Simulation summary

crystal; symmetry; case; experiment; theory; remark; result
ordered LuIn0.5Ga0.5O3; P-3m1; -; -; PBEsol; -; electron effective mass 0.22 m0
Ga2PAs; R3m; -; -; PBEsol; -; mean atomic volume 21 Å^3/atom
ScAu2FeO4; C2/m; -; -; r2SCAN; -; mean atomic volume 13 Å^3/atom
zinc-blende GaN; F-43m; -; band gap 3.23 eV (zincblende, direct, modulated photoreflectance); HSE06@PBE; -; computed bandgap energy 2.7 eV
AuCu3-type ScIn3; -; under biaxial strain of -1.5% in the (111) plane; -; PBEsol; -; "DOS within ~0.2 eV of E_F 0.501 states/eV per atom; strain energy per atom 4.097 meV per atom; mean in-plane stress σ_∥ (positive = tensile) -1.911 GPa"
WVO4; Cmmm; AFM, alternating (001) planes; -; r2SCAN; -; "DOS within ~0.4 eV of E_F 0.365 states/eV per atom; largest local magnetic moment (spin contribution) 1.389 μB"
Li3AgCl3Br; I4mm; -1% uniaxial deformation along [110]; -; PBE; -; "strain energy per atom 0.246 meV per atom; axial stress under uniaxial loading (tensile positive) -0.392 GPa"
SmHfSi; I4/mmm; -; -; MACE-MPA-0 (machine-learned potential); -; lowest zone-center optical phonon frequency (negative if imaginary) 66.24 1/cm
GeSb2SeTe3; -; 2D sheet, +3.6% in-plane uniaxial strain perpendicular to the shortest lattice vector, other dimensions fixed; -; LDA; -; computed bandgap energy 0.3 eV
Ag2PbAsI; P3m1; +0.75% biaxial strain in the (0001) plane; -; PBEsol; -; "strain energy per atom 0.604 meV per atom; mean in-plane stress σ_∥ (positive = tensile) 0.488 GPa"
Hf3TaSi8; C222; in the unit cell of Ti3TaSi8; -; r2SCAN; -; DOS within ~0.4 eV of E_F 0.194 states/eV per atom
Ni6Al7In2; R3; -2.4% uniaxial strain along [1-100]; -; PET-OMAD-S (machine-learned potential); -; mean atomic volume 14 Å^3/atom
In3Ti2AlO9; P-3m1; -; -; PBE; -; ΔH_f -2.0 eV/atom
CdGa2SnO6; P-3m1; under biaxial strain of +1% in the (0001) plane; -; CHGNet 0.3.0+D3(BJ) (machine-learned potential); -; "strain energy per atom 0.788 meV per atom; mean in-plane stress σ_∥ (positive = tensile) 0.962 GPa"
Ag3Hg; Pm-3m; -; -; PBEsol; -; "elastic stiffness constant C44 42.83 GPa; Poisson's ratio (Voigt–Reuss–Hill average) 0.382; longitudinal wave speed c_L in a polycrystal 3.451 km/s; transverse acoustic velocity v_T in polycrystalline form 1.509 km/s; Debye temperature Θ_D from the average sound velocity 195.0 K"
GdRu2B2; Fddd; -; -; PBE+U; -; ΔH_f -0.5 eV/atom
L10 NiFe; -; -; Fe0.5Ni0.5 (alloy, Fm-3m): ordered moment 2.54 μB (single crystal, for Fe, 300 K, disordered, neutron scattering); PBEsol; -; "DOS within ~0.2 eV of E_F 0.633 states/eV per atom; mean Fermi speed 4.644 10⁵ m/s; spin polarization near E_F -29.57 %; largest local magnetic moment (spin contribution) 2.536 μB"
ordered W0.5Mo0.5STe; P-6m2; under biaxial strain of +0.8% in the (10-10) plane; -; rev-vdW-DF2; -; "strain energy per atom 0.785 meV per atom; mean in-plane stress σ_∥ (positive = tensile) 0.791 GPa"
ZrMoN2; P-6m2; -; -; MACE-MPA-0 (machine-learned potential); doubtful: it relaxed to a cell whose proportions differ from the given one's by over 8%; mean atomic volume 11 Å^3/atom
ordered InP0.5As0.5; P-4m2; under biaxial strain of +1% in the (001) plane; -; GFN1-xTB (tight binding); -; "strain energy per atom 0.974 meV per atom; mean in-plane stress σ_∥ (positive = tensile) 0.583 GPa"
L12 FeCu3; -; -; -; LDA; not the ground state; "DOS within ~0.2 eV of E_F 1.522 states/eV per atom; mean Fermi speed 1.553 10⁵ m/s; spin polarization near E_F -85.94 %; largest local magnetic moment (spin contribution) 2.405 μB"
Li2AgBi; Fm-3m; -; Li2AgBi (F-43m): volume 19.10 Å³/atom (diffraction); LDA; -; mean atomic volume 17 Å^3/atom
zinc-blende ZrC; -; -; ZrC (cubic, Fm-3m): shear modulus 170 GPa (293 K, polycrystal average from single-crystal data), Young's modulus 410 GPa; LDA; -; "isotropic shear modulus μ (Hill approximation) 33.29 GPa; VRH Young's modulus 93.43 GPa; elastic stiffness constant C11 184.6 GPa; elastic stiffness constant C12 149.4 GPa; elastic stiffness constant C44 50.97 GPa"
ordered Cs0.5Na0.5Au; P4/mmm; -; -; PET-OMat-S (machine-learned potential); -; "isotropic shear modulus μ (Hill approximation) 9.12 GPa; VRH Young's modulus 22.94 GPa; elastic stiffness constant C11 24.62 GPa; elastic stiffness constant C12 10.62 GPa; elastic stiffness constant C13 7.19 GPa; elastic stiffness constant C33 46.07 GPa"